DFT results

Experiment gives Ca2N (R-3m) a volume of 24.02 Å³/atom (298 K, diffraction). When Ca2N in R-3m is calculated with revPBE+D3, the volume per atom is 22.7 Å³/atom.
As measured, Na3WO4Cl (P4/nmm) has a volume of 16.83 Å³/atom (293 K, diffraction). We ran HSE06+D3 on Na3WO4Cl in P4/nmm, No. 129 and found that its volume per atom is 15.9 Å³/atom.
As measured, BaZnP2O7 (P-1) has a volume of 13.01 Å³/atom (diffraction). When BaZnP2O7 in P-1 is calculated with PBE+D3, the volume per atom is 13.2 Å³/atom.
In experiments on LuPt3 (Pm-3m), the volume is 16.33 Å³/atom (diffraction). When L12 LuPt3 in Pm-3m, No. 221 is calculated with BEEF-vdW, the volume per atom is 17.4 Å³/atom.
In the lab, TaAl3 (I4/mmm) shows a volume of 15.75 Å³/atom (293 K, diffraction). When D022 TaAl3 is calculated with RPBE, the volume per atom is 16.2 Å³/atom.
Experimentally, Cs2Hg3I8 (Cm) has a volume of 45.23 Å³/atom (294 K, diffraction). We ran r2SCAN on Cs2Hg3I8 in Cm and found that its volume per atom is 48.4 Å³/atom.
Experiment gives La4FeSb2Se10 (Pbcm) a volume of 25.19 Å³/atom (293 K, diffraction). We ran r²SCAN0 on La4FeSb2Se10 in Pbcm, No. 57 and found that its volume per atom is 25.7 Å³/atom.
In experiments on Ca2InNbO6 (P21/c), the volume is 12.52 Å³/atom (diffraction). When Ca2InNbO6 in P21/c is calculated with r²SCAN+D3, the volume per atom is 12.4 Å³/atom.
Experiment gives ThO2 (Fm-3m) a volume of 14.63 Å³/atom (diffraction). When ThO2 in Fm-3m, No. 225 is calculated with HSEsol, the volume per atom is 14.2 Å³/atom.
In the lab, HfPt (Pm-3m) shows a volume of 16.85 Å³/atom (diffraction). We ran PET-OMat (a learned potential that was trained on PBE), at its own relaxed structure and not DFT's on B33 HfPt in Cmcm and found that its volume per atom is 18.9 Å³/atom.
Experiment gives Cd4As2Br3 (Pa-3) a volume of 27.95 Å³/atom (150 K, diffraction). When Cd4As2Br3 in Pa-3, No. 205 is calculated with PBEsol, the volume per atom is 27.9 Å³/atom.
Experiment gives LuMnO3 (P63cm) a volume of 11.98 Å³/atom (diffraction). We ran vdW-DF-cx on h-LuMnO3 in P6_3cm, No. 185 and found that its volume per atom is 11.7 Å³/atom.
When Nd3Ga3Ge2O10S3 in P-62c is calculated with PBE+D3, the volume per atom is 15.4 Å³/atom.
Measurements on LiBO2 (P21/c) find a volume of 9.26 Å³/atom (diffraction). When LiBO2 in P21/c is calculated with B3LYP, the volume per atom is 9.7 Å³/atom.
Experimentally, La2O3 (Ia-3) has a volume of 18.62 Å³/atom (diffraction). When C-type La2O3 is calculated with rev-vdW-DF2, the volume per atom is 18.3 Å³/atom.
In experiments on OsO2 (P42/mnm), the volume is 10.75 Å³/atom (diffraction). When OsO2 in P42/mnm is calculated with optB88-vdW, the volume per atom is 10.9 Å³/atom.